Computed values

* MgTl2C2 (space group #164): DFT-PBE mass density 8.608 g cm⁻³, mean NN distance 2.394 Å, cell length a 3.709 Å
* CaPbSn2O6 (space group #25): DFT-r2SCAN mass density 7.143 g cm⁻³, mean NN distance 2.122 Å, cell length a 4.044 Å, b 8.112 Å, c 4.115 Å, average nearest-neighbor distance at the 6-coordinate Sn site 2.045 Å
* SrCu2Ge2 (space group #139): DFT-PBEsol mass density 6.637 g cm⁻³, mean NN distance 2.609 Å, cell length a 4.210 Å, c 10.16 Å, average nearest-neighbor distance at the 4-coordinate Cu site 2.450 Å; vs observed: a = 4.28, c = 10.31 Å
* hexagonal PtPb: DFT-PBE mass density 14.45 g cm⁻³, mean NN distance 2.832 Å, cell length a 4.385 Å, c 5.555 Å, average nearest-neighbor distance at the 6-coordinate Pb site 2.887 Å; vs observed: a = 4.258, c = 5.467 Å (anti-NiAs type, 298 K)